CoRhPdZn [F-43m] | r²SCAN | largest atom-resolved magnetic moment: 2.31 μ_B | μ_0M_s: 0.00 T | absolute spin polarisation at the Fermi level: 0.0 % | energy by which FM order is favored over the best competing order: -259 meV per magnetic atom
EuPt4B [P6/mmm, No. 191] | r²SCAN | largest atom-resolved magnetic moment: 6.68 μ_B | μ_0M_s: 0.79 T | absolute spin polarisation at the Fermi level: 64 % | energy by which FM order is favored over the best competing order: 5 meV per magnetic atom
FePd3 [P63/mmc, No. 194] | r²SCAN | largest atom-resolved magnetic moment: 3.58 μ_B | μ_0M_s: 0.87 T | absolute spin polarisation at the Fermi level: 53 % | energy by which FM order is favored over the best competing order: 117 meV per magnetic atom [measured: FePd3 (Cu3Au type, Pm-3m): ordered moment = 2.72 μB (for Fe, ordered state); FePd3 (Cu3Au type, Pm-3m): saturation moment per atom = 1.1 μB (polycrystal, atomically ordered, extrapolated to 0 K, magnetisation)]
K2Na3Mn2I9 [R3, No. 146] | r²SCAN | largest atom-resolved magnetic moment: 4.43 μ_B | μ_0M_s: 0.00 T | energy by which FM order is favored over the best competing order: 0.0 meV per magnetic atom
FeSbAs [Pmn21, No. 31] | r²SCAN | largest atom-resolved magnetic moment: 1.89 μ_B | μ_0M_s: 0.00 T | absolute spin polarisation at the Fermi level: 0.0 % | energy by which FM order is favored over the best competing order: -17 meV per magnetic atom
KSrMn2Sb4 [P4mm, No. 99] | GGA-PBE | largest atom-resolved magnetic moment: 3.68 μ_B | μ_0M_s: 0.00 T | absolute spin polarisation at the Fermi level: 0.0 % | energy by which FM order is favored over the best competing order: -326 meV per magnetic atom
Ce2CrN3 [Immm] | r²SCAN | largest atom-resolved magnetic moment: 2.08 μ_B | μ_0M_s: 0.00 T | absolute spin polarisation at the Fermi level: 0.0 % | energy by which FM order is favored over the best competing order: -222 meV per magnetic atom
Fe2Mo2O9 [I4/m, No. 87] | r2SCAN+U | largest atom-resolved magnetic moment: 3.69 μ_B | μ_0M_s: 0.00 T | energy by which FM order is favored over the best competing order: -187.1 meV per magnetic atom
CaFe2O4 [Fd-3m, No. 227] | r²SCAN | largest atom-resolved magnetic moment: 3.91 μ_B | μ_0M_s: 0.00 T | energy by which FM order is favored over the best competing order: -53 meV per magnetic atom [measured: CaFe2O4 (Pnma): ordered moment = 4 μB (for Fe, 4.2 K)]
Np3Zr2Si4 [P21/c, No. 14] | r²SCAN | largest atom-resolved magnetic moment: 3.78 μ_B | μ_0M_s: 0.87 T | absolute spin polarisation at the Fermi level: 7 % | energy by which FM order is favored over the best competing order: 22 meV per magnetic atom
La3Mn2Si2H5 [I4/mmm] | r²SCAN | largest atom-resolved magnetic moment: 3.63 μ_B | μ_0M_s: 0.00 T | absolute spin polarisation at the Fermi level: 0.0 % | energy by which FM order is favored over the best competing order: -303.5 meV per magnetic atom
K4Fe(CN)5 [Cm, No. 8] | r²SCAN (remark: the magnetic order is undecided) | largest atom-resolved magnetic moment: 2.56 μ_B | μ_0M_s: 0.11 T | energy by which FM order is favored over the best competing order: 0.0 meV per magnetic atom
Cu3MnFeS4 [I-42m, No. 121] | r²SCAN | largest atom-resolved magnetic moment: 4.06 μ_B | energy by which FM order is favored over the best competing order: -223 meV per magnetic atom
CrCl2·2H2O [C2/m] | r2SCAN+rVV10 | largest atom-resolved magnetic moment: 3.08 μ_B | μ_0M_s: 0.00 T | energy by which FM order is favored over the best competing order: -14 meV per magnetic atom
Ca2FeO4 [P21/c, No. 14] | r2SCAN+U (remark: the magnetic order is undecided) | largest atom-resolved magnetic moment: 3.37 μ_B | μ_0M_s: 0.56 T | energy by which FM order is favored over the best competing order: 0.0 meV per magnetic atom
Mn3O4 [Cmcm, No. 63] | r²SCAN | largest atom-resolved magnetic moment: 4.09 μ_B | μ_0M_s: 0.00 T | absolute spin polarisation at the Fermi level: 0.0 % | energy by which FM order is favored over the best competing order: -41 meV per magnetic atom [measured: Mn3O4 (I41/amd): ordered moment = 4.2 μB (give or take 0.1, for Mn²⁺ on the tetrahedral site, the largest, at 10 K, by neutron diffraction, on a powder of the natural mineral); Mn3O4 (body-centred tetragonal, I41/amd): saturation magnetisation = 0.274 T (0 K)]